First-principles data

hexagonal MgSc2B6 (space group P6/mmm), (10-10) surface plane, 14.0 Å film; r²SCAN; calculated bandgap: 0.00 eV
Hf2SSe3 (space group Pmn21), sheet, 2 layers; HSE06+D3; calculated bandgap: 1.26 eV [observed: bulk Hf2SSe3 (alloy, P-3m1): band gap 1.35 eV (300 K, optical absorption edge)]
hexagonal Ti2TaCu6 (space group P6/mmm), (10-10) surface plane, 12.6 Å film; r2SCAN+SOC; calculated bandgap: 0.00 eV
orthorhombic Pd4Au3 (space group Immm), (010) surface plane, 5.9 Å film; HISS; calculated bandgap: 0.00 eV